{"formula": "barium iridium oxide (Ba2Ir3O8)", "sg": "C2/m", "case": "-1.2% biaxial strain in the (001) plane", "xc": "EV93", "remark": "doubtful: the average over energy may be far from the value at the Fermi level itself, and can even change the other way", "average DOS within approximately ±0.4 eV of the Fermi level [states/eV per atom]": 0.474}
{"formula": "hafnium iron germanide (HfFe6Ge6)", "sg": "P6/mmm", "case": "-1.6% biaxial strain in the (10-10) plane", "xc": "AM05", "net magnetic moment μ [Bohr magnetons per atom]": 0.5}
{"formula": "hafnium gallium carbide (Hf6Ga2C)", "sg": "P4/mmm", "xc": "DFT (PBEsol)", "remark": "doubtful: two programs disagree under PBEsol", "extinction coefficient k at 589 nm": 2.688}
{"formula": "Au4TeSeS6", "sg": "P1", "xc": "HSE06 hybrid DFT", "calculated Eg (direct) [eV]": 1.891, "median optical excitation energy [eV]": 4.561}
{"formula": "omega-phase Ti", "case": "+1% uniaxial strain along [0001], other dimensions held", "xc": "optB88-vdW", "remark": "doubtful: the average over energy may be far from the value at the Fermi level itself, and can even change the other way", "average DOS within approximately ±0.2 eV of the Fermi level [states/eV per atom]": 1.075}
{"formula": "manganese rhodium cobalt germanide (MnRhCoGe)", "sg": "F-43m", "case": "+2% uniaxial strain along [111]", "xc": "r2SCAN meta-GGA", "net magnetic moment μ [Bohr magnetons per atom]": 1.3, "measured": "MnRhCoGe (LiMgPdSn-type (Y-type) cubic Heusler, F-43m): saturation moment per atom 1.225 μB (5 K, vibrating sample magnetometry up to 50 kOe)"}
{"formula": "VMnGa intermetallic", "sg": "I4mm", "xc": "DFT (PBEsol)", "calculated bandgap [eV]": 0.0}
{"formula": "SiSSe", "sg": "P21/c", "case": "-1% uniaxial strain along [001]", "xc": "r²SCAN+D3(BJ)", "remark": "doubtful", "harmonic average of the effective mass of holes over crystal directions [m_0]": 1.639}
{"formula": "MoRh2Pt intermetallic", "sg": "Pmm2", "case": "+2.25% uniaxial strain along [010]", "xc": "TPSS", "average DOS within approximately ±0.2 eV of the Fermi level [states/eV per atom]": 1.094, "⟨vF⟩ [10⁵ m/s]": 3.553}
{"formula": "rubidium thallium gold hydride (Rb2TlAuH6)", "sg": "Fm-3m", "xc": "PET-MAD-S 1.6 (machine-learned potential)", "volume per atom [Å³/atom]": 15}
{"formula": "TiIr2 intermetallic", "sg": "Cmcm", "xc": "DFT-LDA", "average DOS within approximately ±0.2 eV of the Fermi level [states/eV per atom]": 1.004}
{"formula": "MgHf2Ni9 intermetallic", "sg": "P4/mmm", "xc": "PET-OMat-S (machine-learned potential)", "remark": "without LO-TO splitting", "highest-frequency Γ mode without LO–TO splitting [1/cm]": 336}